Task: estimate the DD-RSH-CAM with spin-orbit coupling result for Mg$_{4}$Te$_{3}$S [Pmm2, no. 25].
Answer: calculated band-gap energy 3.19 eV

Q: What does HSE06 give for YS2 [P21/c]?
A: The calculated band-gap energy is 1.13 eV.

Task: estimate the HSE06 result for RbLiCdSe2 [I-4m2].
Answer: calculated band-gap energy 2.45 eV

Task: estimate the HSE06 result for RbScP4O12 [C2/c].
Answer: calculated band-gap energy 6.64 eV

Q: What does r2SCANh give for PbSb2O6-type calcium metaantimonate [P$\bar{3}$1m, no. 162]?
A: The calculated band-gap energy is 4.68 eV.
Measurements on CaSb2O6 (P-31m) find a band gap of 5.0 eV (powder, optical).

Q: What does r2SCAN+U give for BaSm$_{2}$CoO$_{5}$ [Immm, no. 71] (remark: 4f levels left out)?
A: The calculated band-gap energy is 2.28 eV.

Task: estimate the r²SCAN result for YB12 [Fm-3m].
Answer: calculated band-gap energy 0.00 eV
As measured, YB12 (Fm-3m) has a band gap of 0 eV (a metal, no gap).

Q: What does DD-RSH-CAM give for natroxalate (sodium oxalate)?
A: The calculated band-gap energy is 8.41 eV.

Task: estimate the r2SCAN+rVV10 result for Mo$_{4}$O$_{4}$(PO$_{4}$)$_{5}$ [Cc, no. 9].
Answer: calculated band-gap energy 0.12 eV

Q: What does r2SCAN+rVV10 give for KPt$_{2}$Se$_{3}$ [R$\bar{3}$m, no. 166]?
A: The calculated band-gap energy is 1.02 eV.

Task: estimate the HSE06 result for RbLiMoO4 [Cc].
Answer: calculated band-gap energy 6.14 eV

Q: What does HSE06 give for BeAl$_{2}$S$_{4}$ [I$\bar{4}$2m, no. 121]?
A: The calculated band-gap energy is 4.00 eV.

Q: What does an optimally tuned hybrid with spin-orbit coupling give for spinel zinc gallate [Fd$\bar{3}$m, no. 227]?
A: The calculated band-gap energy is 5.21 eV.

Q: What does HSE06 give for Mg2Pb2AsP3 [C2]?
A: The calculated band-gap energy is 0.93 eV.

Q: What does HSE06 give for TeSe$_{2}$ [C2, no. 5]?
A: The calculated band-gap energy is 0.77 eV.

Q: What does HSEsol give for AgSbS [Pnma, no. 62]?
A: The calculated band-gap energy is 0.69 eV.

Q: What does HSE06 give for Lu$_{2}$MoO$_{6}$ [C2/c, no. 15]?
A: The calculated band-gap energy is 3.45 eV.

Task: estimate the HSE06 result for gallium niobate (GaNbO$_{4}$) [C2/m, no. 12].
Answer: calculated band-gap energy 5.12 eV

Task: estimate the r²SCAN result for Zr$_{6}$NiBi$_{2}$ [P$\bar{6}$2m, no. 189].
Answer: calculated band-gap energy 0.00 eV

Task: estimate the HSE06 result for BaZnMoF7 [P21/c].
Answer: calculated band-gap energy 4.49 eV

Q: What does HSEsol give for chalcopyrite magnesium germanium arsenide?
A: The calculated band-gap energy is 1.57 eV.

Q: What does G0W0 with spin-orbit coupling give for CaY2S4 [Pnma]?
A: The calculated band-gap energy is 3.07 eV.

Task: estimate the HSE06 result for AgCuGa$_{2}$Te$_{2}$S$_{2}$ [C2, no. 5].
Answer: calculated band-gap energy 1.39 eV

Task: estimate the HSE06 result for CuNbO3 [R-3].
Answer: calculated band-gap energy 2.41 eV
When CuNbO3 (C2/m) is measured, the band gap is 2.0 eV.

Q: What does HSE06 give for ZnAs [Pbca]?
A: The calculated band-gap energy is 0.90 eV.
As measured, it has a band gap of 0.9 eV (diffuse reflectance).

Q: What does HSE06 give for HgGa$_{4}$As$_{4}$Se [Imm2, no. 44]?
A: The calculated band-gap energy is 1.04 eV.

Q: What does HSE06 give for Mg14CdZnO16 [P4/mmm]?
A: The calculated band-gap energy is 4.56 eV.

Task: estimate the HSE06 result for RbCuBr$_{2}$ [C2/c, no. 15].
Answer: calculated band-gap energy 3.52 eV

Q: What does HSE06 give for TlBr2 [Pnna]?
A: The calculated band-gap energy is 3.01 eV.

Q: What does HSE06 give for GaAlO$_{2}$ [R$\bar{3}$m, no. 166]?
A: The calculated band-gap energy is 0.00 eV.

Task: estimate the DD-RSH-CAM with spin-orbit coupling result for Lu$_{3}$AlO$_{6}$ [R$\bar{3}$, no. 148].
Answer: calculated band-gap energy 7.61 eV

Q: What does HSE06 give for AsPO5 [P212121]?
A: The calculated band-gap energy is 4.54 eV.